Simulation summary

[r²SCAN] orthorhombic ZnGeN2: lattice parameter a = 5.455 Å, b = 6.434 Å, c = 5.195 Å; vs lab value: a = 5.454, b = 6.441, c = 5.194 Å (diffraction, on the paper's own axes)
[PBE0] CaTi2O4-type MgCr2O4: rigidity modulus μ of the isotropic aggregate = 106 GPa, Young's modulus of a randomly oriented polycrystal = 271 GPa, polycrystalline Poisson's ratio ν = 0.280, C11 = 416 GPa, C12 = 116 GPa, C13 = 73.6 GPa